DFT results

crystal & symmetry & system & theory & remark & result & experiment \\
\hline
Si$_{39}$BC$_{39}$As & P1, #1 & - & r²SCAN & - & shear modulus G 198 GPa; tensile modulus 458 GPa & - \\
Ca6La6NiGe11 & P21/m & - & r²SCAN & - & compression modulus 54 GPa & - \\
ScB3C3 & P-62m & - & r²SCAN & - & shear modulus G 106 GPa; tensile modulus 263 GPa & - \\
K$_2$TiO$_4$ & C2/c, #15 & - & HSE06 & - & calculated direct gap E$_g$^dir 5.08 eV & - \\
HfBa$_4$O$_6$ & R$\bar{3}$c, #167 & - & r2SCAN0 & - & magnetization M 0.00 μB/atom & - \\
VTaO$_5$ & Pnma, #62 & - & r2SCAN+U & - & V/N 16.4 Å^3/atom & volume = 16.19 Å³/atom (diffraction) \\
Cs3Al2H3F6 & P63/m & - & r2SCAN+rVV10 & - & V/N 24.8 Å^3/atom & - \\
Bi$_2$O$_8$Se$_2$ & C2/c, #15 & (001) facet & r2SCAN+D3 & - & ionization potential (semilocal DFT) 8.80 eV; electron affinity χ from a semilocal functional 5.57 eV & - \\
V$_2$TiLiF$_{15}$ & P2$_1$, #4 & - & r2SCAN+U+rVV10 & - & compression modulus 25 GPa & - \\
TiO$_2$ & C2/m, #12 & - & r2SCAN+U & - & V/N 11.8 Å^3/atom & TiO2 (P42/mnm): volume = 10.40 Å³/atom (diffraction) \\
ScCuBaS$_3$ & Cmcm, #63 & - & r²SCAN & - & E$_f$ -1.90 eV/atom & - \\
Ba2Ta2O7 & Cmcm & - & r2SCAN+rVV10 & - & V/N 14.6 Å^3/atom & - \\
BiAgNb$_6$ & Cmcm, #63 & (010) facet & RPBE & on (010), O next to Ag, H to Ag and Nb & RPBE energy barrier for dissociative chemisorption of H$_2$O(g) 2.01 eV; RPBE energy of the H$_2$O dissociation transition state relative to the gas-phase molecule and clean surface 2.01 eV & - \\
Mg$_4$Li$_4$Ge$_3$Se$_{12}$ & Pc, #7 & - & r²SCAN & - & E$_f$ -1.02 eV/atom & - \\
Ba$_{16}$O$_{17}$ & I4/mmm, #139 & - & r²SCAN & - & shear modulus G 37 GPa; tensile modulus 95 GPa & - \\
NaAgAl2F8 & P21/m & - & r²SCAN & - & V/N 12.0 Å^3/atom & - \\
Ni$_3$P$_2$O$_8$ & Cmce, #64 & - & HSE06 & - & E$_f$ -1.99 eV/atom & - \\
GaAsO$_4$ & Pna2$_1$, #33 & neutral oxygen monovacancy (V$_\text{O}$), O-rich & r²SCAN & - & defect formation energy 2.72 eV & - \\
Ta3Ni4Si4 & Immm & (015) surface, no spin & r²SCAN & - & surface energy per unit area 2.22 J/m2 & - \\
W$_2$Ta$_5$Hf$_2$N$_{10}$ & Pmm2, #25 & - & r²SCAN & - & crystal density 12.91 g/cm3; energy above the convex hull of competing phases 137 meV atom⁻¹; cohesive energy per atom 7.31 eV/atom; density of states at the Fermi energy 0.15 per eV per atom & - \\
CuLi$_3$Cl$_4$ & Pmn2$_1$, #31 & - & r²SCAN & - & hole self-trapping energy 0.45 eV; STH level depth 1.02 eV & - \\
Mo$_2$CuO$_6$ & P$\bar{1}$, #2 & - & r²SCAN & - & E$_f$ -1.79 eV/atom & - \\
Ag & P$\bar{3}$m1, #164 & - & LDA & - & compression modulus 110 GPa & Ag (Fm-3m): bulk modulus = 103.6 GPa \\
delta-NiIn & Pm-3m & (211) surface, no spin & r²SCAN & - & surface energy per unit area 1.14 J/m2 & - \\